Q: What does r²SCAN+rVV10 give for tetragonal Bi₃RhBa (I4mm) (remark: metallic, and in good metals electrons carry most of the heat)?
A: The bulk over shear modulus is 4.12, the longitudinal sound speed is 2.92 km/s, the transverse sound speed is 1.25 km/s, the mean sound speed is 1.41 km/s, the Debye temperature is 136 K and the minimum lattice thermal conductivity is 0.31 W/(m K).

In the lab, MgSiO3 (Pnma) shows a longitudinal speed of sound of 10.94 km/s (perovskite, 298 K), a transverse speed of sound of 6.49 km/s (perovskite, 298 K, ultrasonic), a mean speed of sound of 7.272 km/s (300 K, Debye average from Brillouin data of Yeganeh-Haeri) and a Debye temperature of 1094 K (perovskite, from elastic constants, from room-temperature mean sound velocity).
Q: What does r2SCAN give for bridgmanite (magnesium metasilicate) (Pnma)?
A: The bulk over shear modulus is 1.45, the longitudinal sound speed is 11.0 km/s, the transverse sound speed is 6.57 km/s, the mean sound speed is 7.27 km/s, the Debye temperature is 1077 K and the minimum lattice thermal conductivity is 3.3 W/(m K).

Q: What does r2SCAN give for tetragonal PtIrSrGe₂ (P4/nmm) (remark: metallic, and in good metals electrons carry most of the heat)?
A: The bulk over shear modulus is 2.28, the longitudinal sound speed is 4.25 km/s, the transverse sound speed is 2.23 km/s, the mean sound speed is 2.50 km/s, the Debye temperature is 278 K and the minimum lattice thermal conductivity is 0.68 W/(m K).

Task: estimate the r2SCAN result for monoclinic Pt₄Mg₇Ca₃ (C2/m) (remark: metallic, and in good metals electrons carry most of the heat).
Answer: bulk over shear modulus 2.39, longitudinal sound speed 4.08 km/s, transverse sound speed 2.12 km/s, mean sound speed 2.37 km/s, Debye temperature 254 K and minimum lattice thermal conductivity 0.60 W/(m K)

Task: estimate the r²SCAN+U result for monoclinic Co₂AsO₄Cl (P2₁/m).
Answer: bulk over shear modulus 2.52, longitudinal sound speed 5.55 km/s, transverse sound speed 2.83 km/s, mean sound speed 3.17 km/s, Debye temperature 391 K and minimum lattice thermal conductivity 1.1 W/(m K)

Task: estimate the r2SCAN result for monoclinic Al₂Eu₃P₄ (C2/c).
Answer: bulk over shear modulus 1.62, longitudinal sound speed 4.60 km/s, transverse sound speed 2.68 km/s, mean sound speed 2.97 km/s, Debye temperature 308 K and minimum lattice thermal conductivity 0.67 W/(m K)

Task: estimate the r2SCAN result for monoclinic CrTaP₄ (Cm) (remark: metallic, and in good metals electrons carry most of the heat).
Answer: bulk over shear modulus 1.27, longitudinal sound speed 6.38 km/s, transverse sound speed 3.95 km/s, mean sound speed 4.36 km/s, Debye temperature 530 K and minimum lattice thermal conductivity 1.3 W/(m K)

Task: estimate the r²SCAN+rVV10 result for monoclinic AsOBr (C2).
Answer: bulk over shear modulus 1.72, longitudinal sound speed 2.50 km/s, transverse sound speed 1.43 km/s, mean sound speed 1.59 km/s, Debye temperature 165 K and minimum lattice thermal conductivity 0.36 W/(m K)